First-principles data

fct PtFe | DFT-PBE | density of states within about 0.2 eV of the Fermi level 0.625 states/eV per atom | mean Fermi velocity 5.362 10⁵ m/s | spin polarisation near the Fermi level -38.54 % | largest spin moment on one atom 3.040 μB [expt.: ordered moment 2.8 μB (for Fe, by neutron diffraction, on a bulk sample)]
NiPt (P-6m2) | DFT-PBE | density of states within about 0.2 eV of the Fermi level 1.787 states/eV per atom | mean Fermi velocity 2.352 10⁵ m/s | spin polarisation near the Fermi level -75.71 % | largest spin moment on one atom 0.860 μB [expt.: Ni0.5Pt0.5 (alloy, Fm-3m): ordered moment 0.28 μB (for Ni, magnetic diffuse neutron scattering)]
TaNbSe₃ (P2₁/m), +3% uniaxial deformation along [010] | RPBE | density of states within about 0.2 eV of the Fermi level 0.433 states/eV per atom
MnFe4 (R-3m) | DFT-PBEsol (remark: doubtful) | density of states within about 0.2 eV of the Fermi level 1.588 states/eV per atom